First-principles data

ordered CdS0.5Se0.5 [R-3m], +1.6% biaxial strain in the (0001) plane; GGA-PBE; lattice parameter a 4.038 Å; c 19.23 Å; ρ 6.160 g/cm3; average distance from each atom to its closest neighbor 2.812 Å; shortest Se nearest-neighbour distance 2.864 Å; longest Se–X distance (X = first-shell neighbor) 2.864 Å
zinc-blende CdTe [F-43m], at 2 GPa; GGA-PBEsol; lattice parameter a 6.400 Å; ρ 6.082 g/cm3; average distance from each atom to its closest neighbor 2.771 Å; shortest Te nearest-neighbour distance 2.771 Å; longest Te–X distance (X = first-shell neighbor) 2.771 Å; relative volume change -4.246 % [experimental value: CdTe (F-43m) at ambient pressure: density 5.86 g/cm³ (300 K); CdTe (zincblende, F-43m) at ambient pressure: a = 6.482 Å (298 K)]
PtSn4 [Ccce]; GGA-PBEsol; lattice parameter a 6.416 Å; unit-cell parameter b 11.34 Å; c 6.410 Å; ρ 9.541 g/cm3; average distance from each atom to its closest neighbor 2.784 Å [experimental value: a = 6.421, b = 11.359, c = 6.377 Å (orthorhombic PtSn4 type, single crystal, 300 K, Ccca setting, single-crystal X-ray diffraction, on the paper's own axes)]
ordered Hf1.5Ti0.5CN [P4mm]; GGA-PBE; lattice parameter a 3.214 Å; c 9.046 Å; ρ 11.29 g/cm3; average distance from each atom to its closest neighbor 2.200 Å
BaGd2PbO5 [P4/mbm]; PBE+U; lattice parameter a 6.823 Å; c 6.507 Å
ordered Ge0.1Si0.9 [I-4]; GGA-PBEsol; lattice parameter a 8.621 Å; c 5.453 Å; ρ 2.667 g/cm3; average distance from each atom to its closest neighbor 2.356 Å; shortest Si nearest-neighbour distance 2.351 Å; longest Si–X distance (X = first-shell neighbor) 2.396 Å
ordered Al0.75Ga0.25N [Pm-3m], at 6 GPa; GGA-PBEsol; lattice parameter a 4.065 Å; ρ 5.112 g/cm3; average distance from each atom to its closest neighbor 2.032 Å; shortest N nearest-neighbour distance 2.032 Å; longest N–X distance (X = first-shell neighbor) 2.032 Å; relative volume change -2.207 %
TiVCo2Si2 [P21/m], -2% biaxial strain in the (001) plane; LDA; lattice parameter a 5.804 Å; unit-cell parameter b 3.511 Å; c 6.838 Å; ρ 6.503 g/cm3; average distance from each atom to its closest neighbor 2.304 Å; shortest Co nearest-neighbour distance 2.213 Å
ordered In0.5Al0.5Sb0.25P0.25As0.5 [P1]; r²SCAN; lattice parameter a 4.195 Å; unit-cell parameter b 5.930 Å; c 8.443 Å; ρ 4.635 g/cm3; average distance from each atom to its closest neighbor 2.492 Å
La2MnAlO6 [P4/mmm], at 4 GPa; GGA-PBE; lattice parameter a 5.448 Å; c 3.830 Å; ρ 6.655 g/cm3; average distance from each atom to its closest neighbor 2.057 Å; average nearest-neighbor distance at the 6-coordinate Mn site 1.954 Å
Ba4HfO6 [R-3c], +0.5% biaxial strain in the (0001) plane; GGA-PBE; lattice parameter a 10.50 Å; c 12.90 Å; ρ 6.659 g/cm3; average distance from each atom to its closest neighbor 2.370 Å; shortest O nearest-neighbour distance 2.134 Å; longest O–X distance (X = first-shell neighbor) 2.134 Å
Mn3PO7 [R3m]; PBE+U; lattice parameter a 8.196 Å; c 6.969 Å
LiCaAlF6 [P-31c]; GGA-PBE; lattice parameter a 5.083 Å; c 9.748 Å; ρ 2.862 g/cm3; average distance from each atom to its closest neighbor 1.909 Å [experimental value: a = 4.996, c = 9.636 Å (diffraction), density 2.99 g/cm³ (trigonal, 300 K)]
La2Si3O9 [P63/m]; LDA; lattice parameter a 6.657 Å; c 10.04 Å; ρ 4.361 g/cm3; average distance from each atom to its closest neighbor 1.723 Å
Mg2SnS3 [Immm]; GGA-PBEsol; lattice parameter a 3.776 Å; unit-cell parameter b 5.490 Å; c 11.49 Å; ρ 3.675 g/cm3; average distance from each atom to its closest neighbor 2.614 Å
Ti3Nb2CN4 [R3m]; GGA-PBEsol; lattice parameter a 3.017 Å; c 37.70 Å; ρ 6.662 g/cm3; average distance from each atom to its closest neighbor 2.136 Å; shortest N nearest-neighbour distance 2.096 Å; longest N–X distance (X = first-shell neighbor) 2.194 Å
CuAu-ordered Al0.5In0.5As [P-4m2], -1.2% biaxial strain in the (001) plane; GGA-PBEsol; lattice parameter a 4.108 Å; c 5.951 Å; ρ 4.822 g/cm3; average distance from each atom to its closest neighbor 2.503 Å; shortest As nearest-neighbour distance 2.467 Å; longest As–X distance (X = first-shell neighbor) 2.609 Å
W3MoO12 [Pmm2], -2.4% biaxial strain in the (001) plane; GGA-PBE; lattice parameter a 5.219 Å; unit-cell parameter b 10.44 Å; c 4.183 Å; ρ 6.113 g/cm3; average distance from each atom to its closest neighbor 1.809 Å; shortest W nearest-neighbour distance 1.747 Å
SnGe7 [Cm], at 1 GPa; GGA-PBE; lattice parameter a 13.70 Å; unit-cell parameter b 4.131 Å; c 7.169 Å; ρ 5.213 g/cm3; average distance from each atom to its closest neighbor 2.499 Å; shortest Sn nearest-neighbour distance 2.609 Å
HfWCN [R3m], at 5 GPa; GGA-PBE; lattice parameter a 3.152 Å; c 15.41 Å; ρ 14.59 g/cm3; average distance from each atom to its closest neighbor 2.197 Å; shortest Hf nearest-neighbour distance 2.234 Å; longest Hf–X distance (X = first-shell neighbor) 2.269 Å
TiSiO4 [C2], +4.5% uniaxial strain along [001]; r²SCAN; lattice parameter a 8.992 Å; unit-cell parameter b 5.189 Å; c 9.462 Å; ρ 2.105 g/cm3; average distance from each atom to its closest neighbor 1.695 Å; shortest Si nearest-neighbour distance 1.614 Å
TiTaWMo [Cmm2], +1.6% biaxial strain in the (010) plane; LDA; lattice parameter a 3.218 Å; unit-cell parameter b 4.444 Å; c 8.901 Å; ρ 13.27 g/cm3; average distance from each atom to its closest neighbor 2.713 Å; shortest Ta nearest-neighbour distance 2.743 Å
ZrCrTl [P6_3/mmc]; GGA-PBE; lattice parameter a 4.803 Å; c 6.086 Å
SnGe6Si [Cm]; GGA-PBEsol; lattice parameter a 15.10 Å; unit-cell parameter b 4.062 Å; c 7.033 Å; ρ 5.060 g/cm3; average distance from each atom to its closest neighbor 2.459 Å; lattice angle β of the conventional cell 117.5 °